Computed values

According to OFR2, ordered Zr0.25Ti0.75C (Pmmm, #47) has an atomic volume of 11 Å3/atom.
At the SevenNet-0 (machine-learned potential) level, TiNb2RuN2 (Imm2, #44) shows an atomic volume of 13 Å3/atom.
According to SevenNet-0 (machine-learned potential), CuGaC4N4 (P-43m, #215) has an atomic volume of 21 Å3/atom.
According to LDA, BaInGeH (P3m1, #156) has an atomic volume of 22 Å3/atom.
At the HSE level, Ba2Ag2SeTeF2 (P4mm) (+1.5% biaxial strain in the (100) plane) shows an atomic volume of 24 Å3/atom.
According to PET-OMat-S (machine-learned potential), Ru3Zn (I4/mmm) has an atomic volume of 14 Å3/atom.
At the Stillinger-Weber (force field) level, Zn5Se2S2Te (Imm2, #44) shows an atomic volume of 23 Å3/atom.
At the HSE level, CsMgAgS2 (Cmme, #67) (+1.5% biaxial strain in the (010) plane) shows an atomic volume of 29 Å3/atom.
At the r²SCAN level, BaSrLaHfO6 (Cm, #8) shows an atomic volume of 16 Å3/atom.
According to r²SCAN, Cu4Al3 (Immm, #71) has an atomic volume of 13 Å3/atom.
At the r2SCAN+D3(BJ) level, rhodium(III) bromide (C2/m, #12) shows an atomic volume of 26 Å3/atom.
At the PET-OMat-S (machine-learned potential) level, Ti3CuZn2 (P4mm, #99) shows an atomic volume of 15 Å3/atom.
According to LDA, Zr4InN2S (P-6m2) has an atomic volume of 16 Å3/atom.
At the rVV10 level, C2F6S (P21/m, #11) (at 3 GPa) shows an atomic volume of 12 Å3/atom.
At the LDA level, HfZn2 (P6/mmm, #191) shows an atomic volume of 16 Å3/atom. Experimentally, HfZn2 (Fd-3m) has a volume of 16.34 Å³/atom (diffraction).
According to GGA-PBEsol, SrAlPt2Sn (I-4m2) has an atomic volume of 21 Å3/atom.